| compound | space group | system | theory | remark | result | expt. |
|---|---|---|---|---|---|---|
| Ni8As6BiSb | #42 | -1.5% [001] uniaxial strain | LDA | - | calculated band gap Eg 0.0 eV | - |
| MoSi4C5 | #156 | +1.5% [0001] uniaxial strain | PBEsol | - | lattice parameter along the a axis 3.080 Å; cell parameter along the c axis 13.29 Å; ρ_calc 4.081 g/cm3; nearest-neighbor distance averaged over all atoms 1.902 Å; shortest Mo nearest-neighbour distance 2.015 Å; distance from molybdenum to the furthest atom in its first coordination sphere 2.123 Å | - |
| B2Nb2SO7 | #8 | - | PBE0@PBE | - | calculated band gap Eg 3.1 eV | - |
| Ti2CaBaO6 | #99 | -3% (001) biaxial strain | GW (G0W0 from PBE) | - | calculated min. direct gap 4.305 eV | - |
| V2SeS | #187 | - | PET-OMat-S (machine-learned potential) | without LO-TO splitting | ω_max(Γ) 332 cm-1 | - |
| GaIn3Te2Se2 | - | isolated sheet | PBE+D3 | - | electron effective mass 0.19 mₑ | - |
| Au (gold) | - | - | PBE | - | near-Fermi-level density of states (DOS, window half-width ≈ 0.2 eV) 0.291 states/eV per atom; mean Fermi speed 13.30 10⁵ m/s; shear modulus (VRH average) 18.76 GPa; polycrystalline Young's modulus (Hill) 53.89 GPa; C11 155.7 GPa; C12 133.7 GPa | shear modulus 27 GPa (polycrystal, pure, annealed), Young's modulus 78 GPa (293 K), C11 186 GPa (fcc), C12 157 GPa (fcc, single crystal, 298 K) |
| HfAl2SnO6 | #146 | - | PBEsol | - | electron effective mass 0.78 mₑ | - |
| VSe2 (vanadium diselenide) | - | isolated sheet, keeping the MoSe2 lattice | PBE | - | nearest-neighbor distance averaged over all atoms 2.501 Å; vertical height h between the lowest and highest atoms 3.210 Å; average of the 6 shortest interatomic distances from the V site 2.501 Å | - |
| AlCuHf2 | #156 | - | SevenNet-0 (machine-learned potential) | - | shear modulus (VRH average) 12.94 GPa; polycrystalline Young's modulus (Hill) 36.80 GPa; C11 90.66 GPa; C12 76.68 GPa; C13 63.89 GPa; C33 123.5 GPa | - |
| Ba2FeSnO6 | P4/mmm | -2.25% uniaxial strain along [001], other dimensions held | PBE | - | largest local magnetic moment (spin contribution) 3.078 μ_B | - |
| Li16Sb2N8O | #148 | - | HSE06@PBE | - | calculated band gap Eg 3.6 eV | - |
| BiInNi4 | #187 | at a pressure of 8 GPa | rSCAN | - | volume 14 Å³/atom | - |
| NbHfCN | #187 | - | PET-MAD-S 1.6 (machine-learned potential) | - | volume 13 Å³/atom | - |
| MoSe2 (molybdenum diselenide) | - | isolated sheet, biaxial in-plane strain ε = -0.5% | PBEsol | - | ionisation energy 5.3 eV | - |
| MoTaN2 | #25 | keeping the TaNbN2 lattice | PBE | - | nearest-neighbor distance averaged over all atoms 2.225 Å; average of the 6 shortest interatomic distances from the Mo site 2.248 Å | - |
| Sn6ZnFe2Ca2 | #63 | - | PBE | - | magnetic moment 0.0 μB/atom | - |
| P2FeGaO6 | #160 | - | MACE-MPA-0 (machine-learned potential) | without LO-TO splitting | ω_max(Γ) 791 cm-1 | - |
| GeSi2 | #8 | at a pressure of 2 GPa | PBE | - | distance from silicon to the furthest atom in its first coordination sphere 2.418 Å; relative volume change -2.355 % | - |
| FeTi2S4 | C2/m | +3% biaxial strain in the (001) plane | SCAN | doubtful: the average over energy may be far from the value at the Fermi level itself, and can even change the other way | near-Fermi-level density of states (DOS, window half-width ≈ 0.2 eV) 0.538 states/eV per atom | - |
| ZrGe3O8 | #8 | - | PBE | - | formation energy per atom -1.9 eV/atom | - |
| TaTe4 (tantalum tetratelluride) | #124 | - | MACE-MPA-0 (machine-learned potential) | - | volume 30 Å³/atom | TaTe4 (P4cc): volume 28.89 Å³/atom (diffraction) |
| SnSb2O6 | #146 | +1% [11-20] uniaxial strain | PBE+D3(BJ) | - | volume 15 Å³/atom | - |
| SrGa2 | P6/mmm | +0.8% uniaxial strain along [1-100] | PET-OMAD-S (machine-learned potential) | without LO-TO splitting | ω_max(Γ) 221 cm-1 | - |
| NbTa2K3O9 | #123 | - | MACE-MPA-0 (machine-learned potential) | - | lowest optical phonon frequency at Γ (imaginary shown as negative) -173.6 cm-1 | - |
| ZnMgO2 | #156 | +1% (0001) biaxial strain | PBEsol+D3 | - | strain energy Es 1.085 meV/atom; average in-plane normal stress (+ tensile, − compressive) 1.521 GPa | - |
| Cu2InAlO4 | P-3m1 | at 4.5 GPa | r²SCAN | - | calculated band gap Eg 1.0 eV | - |
| AlGaO3 | R32 | - | PBE | - | calculated min. direct gap 4.158 eV | AlGaO3 (alloy, R-3c): band gap 6.45 eV (film, XPS energy-loss onset) |
| MoReS4 | P-3m1 | at 2 GPa | r2SCAN+rVV10 | - | near-Fermi-level density of states (DOS, window half-width ≈ 0.4 eV) 0.416 states/eV per atom | - |
| PdNi3Ag2Sn2 | Pm | - | PBE | - | formation energy per atom -0.1 eV/atom | - |
| cubic titanium(IV) sulfide | #227 | -0.75% (001) biaxial strain | GFN1-xTB (tight binding) | - | calculated min. direct gap 0.255 eV | - |
| FeRuV2 | #123 | - | LAK | doubtful | magnetic moment 0.2 μB/atom | - |